Computed values

trigonal Hf5S2Se8 (P3m1, no. 156)
functional: HSE06@PBE
theoretical band gap Eg: 1.01 eV
measured: HfS0.4Se1.6 (alloy, CdI2-type layered hexagonal, P-3m1): band gap = 1.35 eV (300 K, optical absorption)

trigonal WVC2 (tungsten vanadium carbide) (P3m1, no. 156)
functional: GGA-PBE
electronic DOS in a window of about ±0.4 eV centered on the Fermi energy: 0.539 states/eV per atom

trigonal Bi6TeSe5 (P3m1, no. 156)
functional: PET-OMat-S+D3(BJ) (machine-learned potential)
stiffness matrix element C44: 25.80 GPa

rhombohedral NbCu intermetallic (R-3m, no. 166)
functional: SevenNet-0 (machine-learned potential)
atomic volume: 15.8 Å³/atom

hexagonal Ni2Cu2InGa intermetallic (P-6m2, no. 187)
functional: MACE-MPA-0 (machine-learned potential)
VRH shear modulus G: 36.53 GPa
VRH Young's modulus: 100.4 GPa
stiffness matrix element C11: 214.1 GPa
stiffness matrix element C12: 149.2 GPa
stiffness matrix element C13: 56.53 GPa
stiffness matrix element C33: 253.5 GPa

fluorite-type CoSi2 (Fm-3m, no. 225), shear strain of +1.5% between the [001] and [110] directions
functional: GGA-PBE
lowest optical phonon frequency at Γ (imaginary shown as negative): 320.3 cm⁻¹

B2 TaRu
functional: GGA-PBE
electronic DOS in a window of about ±0.2 eV centered on the Fermi energy: 1.558 states/eV per atom
mean Fermi velocity ⟨vF⟩: 3.338 10⁵ m/s

cubic MnPtSb (manganese platinum antimonide) (F-43m, no. 216)
functional: r²SCAN
atomic volume: 20.0 Å³/atom
measured: volume = 19.86 Å³/atom (diffraction)

tetragonal PbAu2GeSe4 (I-4, no. 82)
functional: RPBE
atomic volume: 31.5 Å³/atom

monoclinic Ge5C7 (Cm, no. 8), (010)-plane biaxial strain: -1.5%
functional: r²SCAN
d_max from C to its first coordination shell: 2.209 Å
strain perpendicular to the (010) plane: 0.758 %

γ-TiH (P4_2/mmc, no. 131), pressure: 2.5 GPa
functional: PET-OMat-S (machine-learned potential)
atomic volume: 9.8 Å³/atom

trigonal MgPbLi2AsPO8 (P3, no. 143)
functional: MACE-MPA-0 (machine-learned potential)
atomic volume: 11.8 Å³/atom